## Ti5In4Al [P4/mmm]
GGA-PBEsol results
formation energy from the elements: -0.3 eV per atom

## orthorhombic Al5 Fe6 Ga1 [Cmmm, orthorhombic]
r²SCAN results
B_0: 140 GPa

## rhombohedral Li2 Mg3 Si2 [R3m, rhombohedral]
HSE results
theoretical band gap: 0.4 eV

## monoclinic Ba2 Cr1 O5 [C2/m, monoclinic]
r²SCAN results
formation energy from the elements: -2.6 eV per atom

## Zn2GeS4 [I-42m]
r²SCAN results
mean atomic volume: 21 Å³/atom

## tetragonal Co8 Mn1 (100) [I4/mmm, tetragonal]
r²SCAN results
surface energy σ: 2.5 J/m^2

## trigonal C3 Hf2 Ti1 [P3̄m1, trigonal]
r²SCAN results
shear modulus of elasticity: 189 GPa
Young's modulus: 453 GPa

## Pr2Fe3CoGe4 [P-4m2], bands: pbesol
PBEsol+Gutzwiller results
remark: 4f moments left out
m*/m_band (Gutzwiller approximation): 1.24
electronic specific heat coefficient per formula unit (Gutzwiller approximation): 33.6 mJ/(mol K²)
single-component local moment m_rms of the most magnetic site within the Gutzwiller approximation (GA): 1.827 μB

## monoclinic NaNiO₂
r²SCAN results
mean atomic volume: 10 Å³/atom
experimental value: volume 9.98 Å³/atom (diffraction)

## cubic Be1 Te4 Zn3 [P4̄3m, cubic]
r²SCAN+rVV10 results
total magnetic moment per atom: 0.0 Bohr magnetons per atom

## tetragonal La1 Ni1 Sn3 [I4mm, tetragonal]
r²SCAN+rVV10 results
mean atomic volume: 24 Å³/atom

## trigonal Cs1 Cu3 O2 [P3̄m1, trigonal]
r²SCAN results
theoretical band gap: 1.7 eV

## orthorhombic Cu3 Ti1 (011) [Pmmn, orthorhombic]
r²SCAN results
surface energy σ: 2.0 J/m^2

## Cs2Ba2O3 [P21/c]
HSE results
theoretical smallest direct gap: 3.05 eV

## orthorhombic B3 Ni1 W3 (131) [Cmcm, orthorhombic], treated as non-magnetic
r²SCAN results
surface energy σ: 3.3 J/m^2

## FeTi2O5 [Cmcm]
r²SCAN+U results
remark: not an altermagnet
degree of spin polarisation of a current flowing in the best direction: 0.00 %
maximum altermagnetic spin splitting: 0.00 eV
average AM spin splitting: 0.000 eV